| Compound | Symmetry | Case | Theory | Remark | Result | measured |
|---|---|---|---|---|---|---|
| gallium(II) sulfide | R-3m, #166 | Te substitutional on Ga, 1 of 14 replaced | rVV10 | - | energy of substitution 3.49 eV | - |
| Ti4GeSi | P4/mcc | (101) surface, 7.7 Å film | DFT (LDA) | - | theoretical band-gap energy 0.00 eV | - |
| Mg1 Se4 Te2 Zn5(10-10) slab | P31m, #157 | 18.5 Å slab | DFT-PBEsol | - | theoretical band-gap energy 1.67 eV | - |
| CaZn3Ge2 | C2/m | - | r2SCAN-L | - | near-Fermi-level density of states (DOS, window half-width ≈ 0.4 eV) 0.218 states/eV per atom | - |
| UCoAs2 | P4/nmm | (100) surface, 5.9 Å film | DFT-PBEsol | - | surface energy per unit area 1.53 J m-2 | - |
| PbSnS2 | C2/m | (010) surface, 8.2 Å film | DFT-HSE06 | - | theoretical band-gap energy 1.90 eV | bulk PbSnS2 (Pnma): optical gap = 1.05 eV |
| KAuC2 | P4/mmm | Hg substituting for Au, 1 in 8 | AM05 | doubtful: it includes the strain energy of another functional's geometry | energy of substitution 1.35 eV | - |
| Be1 Cu1 | Pm-3m, #221 | - | DFT-HSE06 | - | near-Fermi-level density of states (DOS, window half-width ≈ 0.2 eV) 0.200 states/eV per atom; mean Fermi velocity ⟨v_F⟩ 14.12 10⁵ m/s | - |
| ZrAgZnSn | Pmmm | Cd substituting for Sn, 1 in 8 | DFT (LDA) | - | near-Fermi-level density of states (DOS, window half-width ≈ 0.4 eV) 0.415 states/eV per atom | - |
| Ag2 Ca1 O4 | I41/a, #88 | - | DD-RSH-CAM | - | theoretical largest gap near E_F 3.180 eV; theoretical ε(lowest unoccupied) − ε(highest occupied) 3.180 eV | - |
| strontium orthostannate | Cmce, #64 | Si substitutional on Sn, 1 of 4 replaced | RS-DDH | - | theoretical largest gap near E_F 5.604 eV; theoretical ε(lowest unoccupied) − ε(highest occupied) 5.604 eV | undoped Sr2SnO4 (Cmce): optical gap = 4.6 eV (roughly, at an unstated temperature, by optical absorption) |
| ordered Cd0.75Hg0.25S0.75Se0.25 | Amm2, #38 | neutral Cd on the Hg site, relative to the pure elements, supercell of 32 atoms | DFT-r2SCAN | - | formation energy -1.20 eV | - |